As measured, Ni3Mn (Pm-3m) has a volume of 11.60 Å³/atom (diffraction). r²SCAN gives Ni$_3$Mn (P6$_3$/mmc, no. 194) an atomic volume of 11.3 Å3/atom.
SevenNet-l3i5 (machine-learned potential) gives CuPdIrTi (F$\bar{4}$3m, no. 216) an atomic volume of 14.2 Å3/atom.